Simulation summary

Na2LiRh3O6 in C2/m by PET-OMAD-S (machine-learned potential) → polycrystalline shear wave velocity 3.143 km s⁻¹, Debye temperature (elastic) 479.2 K
CuAu-ordered GaAlAs2 in P-4m2 by DFT-PBEsol → polycrystalline shear wave velocity 3.027 km s⁻¹, Debye temperature (elastic) 353.1 K
SnGeO4 in Cmmm by DFT-PBEsol → polycrystalline shear wave velocity 3.997 km s⁻¹, Debye temperature (elastic) 600.4 K
Be3ZnTe4 in P-43m by DFT-PBEsol → polycrystalline shear wave velocity 2.565 km s⁻¹, Debye temperature (elastic) 295.8 K
CdHg3S4 in P-43m by PET-OMAD-S (machine-learned potential) → polycrystalline shear wave velocity 1.459 km s⁻¹, Debye temperature (elastic) 167.4 K
Cu3Ir in Pm-3m by PET-OMAD-S (machine-learned potential) → polycrystalline shear wave velocity 2.216 km s⁻¹, Debye temperature (elastic) 323.5 K
YTaS4 in P2/c by DFT-PBEsol → polycrystalline shear wave velocity 2.383 km s⁻¹, Debye temperature (elastic) 288.3 K
TiAl3 in Cmmm by DFT-PBEsol → polycrystalline shear wave velocity 4.200 km s⁻¹, Debye temperature (elastic) 552.8 K [expt.: TiAl3 (I4/mmm): Debye temperature = 681 K (single crystal, 295 K, from elastic constants, ultrasonic velocities)]
IrPd3 in Pm-3m by PET-OMAD-S (machine-learned potential) → polycrystalline shear wave velocity 2.523 km s⁻¹, Debye temperature (elastic) 346.2 K
Sr2SeS in P4/mmm by DFT-PBEsol → polycrystalline shear wave velocity 2.746 km s⁻¹, Debye temperature (elastic) 297.3 K
GaAlP2 in P3m1, +2% strain applied along the [0001] axis by DFT-PBEsol → polycrystalline shear wave velocity 3.867 km s⁻¹, Debye temperature (elastic) 466.8 K
Al6PN5 in P31m by DFT-PBEsol → polycrystalline shear wave velocity 5.570 km s⁻¹, Debye temperature (elastic) 811.8 K
Ag2BrCl in P4/mmm by PET-OMAD-S (machine-learned potential) → polycrystalline shear wave velocity 1.184 km s⁻¹, Debye temperature (elastic) 143.7 K
V3W in Fm-3m by PET-OMAD-S (machine-learned potential) → polycrystalline shear wave velocity 1.731 km s⁻¹, Debye temperature (elastic) 245.2 K
AlBNAs in R3m, -3% uniaxial strain along [0001] by DFT-PBEsol → polycrystalline shear wave velocity 4.900 km s⁻¹, Debye temperature (elastic) 705.1 K
BaSr3N2Br2 in Pm by DFT-PBEsol → polycrystalline shear wave velocity 2.307 km s⁻¹, Debye temperature (elastic) 261.5 K